Calculated properties

According to MACE-MPA-0+D3(BJ) (machine-learned potential), In5Ga3Se8 in P3m1 has an elastic constant C44 of 9.53 GPa and a Voigt-Reuss-Hill Poisson ratio ν_VRH of 0.277.

According to vdW-DF, SnH8 in I-4m2 (at 1 GPa) has a m_e* of 0.59 m_0.

At the r²SCAN+D3(BJ) level, MgSn3O4 in I4mm (on the lattice of CdSn3O4) shows a m_e* of 0.32 m_0.

At the r2SCAN meta-GGA level, Nb4V4Ru4Al3Ga in P-43m (on the lattice of Nb4Mn4Ru4Al3Ga) shows an average DOS within approximately ±0.4 eV of the Fermi level of 0.197 states/eV per atom, a spin polarisation in the vicinity of the Fermi level of -11.98 % and a highest spin magnetic moment among all atomic sites of 2.301 Bohr magnetons.

At the mBEEF level, Mo4IrRhCo2 in P4/mmm shows a formation energy from the elements of -0.08 eV/atom.

At the r2SCAN meta-GGA level, RuIn2 in P4/mmm shows a ρ of 8.694 g cm⁻³, a mean NN distance of 2.739 Å, a unit-cell parameter a of 4.554 Å, a lattice parameter c of 3.045 Å and a mean distance between the indium site and the 15 closest atoms of 3.473 Å.

At the r²SCAN+D3(BJ) level, BaAg2Ga in R-3m shows an average DOS within approximately ±0.2 eV of the Fermi level of 0.528 states/eV per atom and an average electron speed at the Fermi level of 5.850 10⁵ m/s.

According to B1WC, delafossite ScCuO2 in R-3m has a calculated band gap of 3.61 eV. Measurements on ScCuO2 (R-3m) find an optical gap of 3.88 eV (3-layer polytype, powder, UV-vis absorption spectra).

According to LAK, C18H10Cl2O2S2 in P-1 (-3.6% uniaxial strain along [100], other dimensions held) (remark: doubtful) has a m_e* of 6.19 m_0.

At the DFT (PBEsol) level, Fe5Sn2Si in Cmmm (remark: not the ground state) shows an average DOS within approximately ±0.4 eV of the Fermi level of 1.029 states/eV per atom, a spin polarisation in the vicinity of the Fermi level of 14.45 % and a highest spin magnetic moment among all atomic sites of 2.590 Bohr magnetons.

At the DFT (PBEsol) level, Co8BC3 in C2/m (spins alternating (010) planes) shows an average DOS within approximately ±0.4 eV of the Fermi level of 1.093 states/eV per atom, a spin polarisation in the vicinity of the Fermi level of -7.31 %, a highest spin magnetic moment among all atomic sites of 0.092 Bohr magnetons and an E − E(FM start) of 0.00 meV per Co atom.

According to MACE-MPA-0 (machine-learned potential), NaCu2VTe4 in P-42m has a formation energy from the elements of -0.38 eV/atom.